Computed values

Compound	Space group	Theory	Remark	Result	measured
tetragonal FeBr2	P42/mnm	LDA	not the ground state	D(E) averaged from about 0.2 eV below to about 0.2 eV above E_F 1.333 states/eV per atom; spin polarization around the Fermi energy -99.87 %; largest local magnetic moment (spin contribution) 3.429 μ_B	FeBr2 (P-3m1): ordered moment 4.2 μB (for Fe, 4.2 K)
orthorhombic SnCoO2	Pmmm	MS2	doubtful: it includes the strain energy of another functional's geometry	E_f -0.8 eV/atom	-
high tridymite (SiO2)	-	PET-OMat-S (machine-learned potential)	-	volume 17 Å³ per atom	volume 15.23 Å³/atom (diffraction)
rutile MnF2	P42/mnm	PBEsol	-	net magnetic moment μ 0.0 μB per atom	-
eulytite (Bi4Si3O12)	-	PBEsol	-	volume 14 Å³ per atom	volume 14.28 Å³/atom (diffraction)
Sr2GaTaO6	P4/mcc	PBEsol	-	volume 12 Å³ per atom	Sr2GaTaO6 (I4/m): volume 12.27 Å³/atom (298 K, diffraction)
cubic LaAlO3	-	HSE06	-	calculated minimum vertical band gap 5.062 eV	LaAlO3 (R-3c): band gap 5.6 eV (single crystal, optical measurement)
monoclinic Si2CGe	Cm	PBEsol	-	distance from germanium to the closest atom in its first coordination shell 2.291 Å; maximum distance from Ge to its first-shell neighbors 2.455 Å	-